Computed values

BaPd2Ge in R-3m, #166; r2SCAN; volume 23.5 Å^3/atom
Zn2CdHg2Se2Te3 in Cm, #8; Stillinger-Weber (force field); volume 29.2 Å^3/atom
ordered Mo0.5W0.5Pt in C2/m, #12; vdW-DF2; volume 16.7 Å^3/atom
Rb2CuVS4 in Fddd; r²SCAN+D3(BJ)-ATM; volume 26.1 Å^3/atom [expt.: volume = 26.55 Å³/atom (293 K, diffraction)]
OsHBr6 in C2/m; HSE06+D3; volume 29.9 Å^3/atom
IrPdCoNiSi2 in Pmm2, #25; r²SCAN+rVV10; volume 12.2 Å^3/atom
Hf4Al2S in P-1, #2; r2SCAN; volume 19.1 Å^3/atom
Co3Ga2Al2 in R-3m, #166; PBEsol; volume 12.6 Å^3/atom
CoPt2Ni9 in P-3m1; r²SCAN+rVV10; volume 11.4 Å^3/atom
Ga2In4AsSb5 in Pmm2, #25; PBEsol; volume 31.4 Å^3/atom
NdScGe in I4/mmm, #139; PBEsol; volume 23.8 Å^3/atom
TiNb2Ge6 in C222, #21; HSE06; volume 15.8 Å^3/atom
Hg4Ag5 in I4/mmm, #139; MACE-MPA-0 (machine-learned potential); volume 20.1 Å^3/atom
Li2NbF6 in P-31m; r2SCAN; volume 10.7 Å^3/atom [expt.: volume = 10.95 Å³/atom (diffraction)]
PrMo2Si2C in P4/mmm, #123; r2SCAN; volume 16.2 Å^3/atom [expt.: volume = 16.01 Å³/atom (295 K, diffraction)]
Sr4Mg3Al in P4/mmm; r2SCAN; volume 35.3 Å^3/atom
PtTa2Te6 in C2/m, #12; r²SCAN+rVV10; volume 27.5 Å^3/atom
Pd5Ag2Au2Sn3 in Imm2, #44; PBEsol; volume 16.8 Å^3/atom
TaWB2 in Pm; MACE-MPA-0 (machine-learned potential); volume 10.9 Å^3/atom
Pb3STe2 in C2/m, #12; PBEsol; volume 30.6 Å^3/atom
BaHOBr in Pnma, #62; HSE06; volume 22.4 Å^3/atom
Bi2TeSeS in C2/m, #12; rev-vdW-DF2; volume 29.9 Å^3/atom
MnGa2O4 (manganese gallium oxide) in C2/m, #12; HSE06 (remark: not the ground state); volume 10.8 Å^3/atom
MgZnW2O8 in P2, #3; PBEsol; volume 11.0 Å^3/atom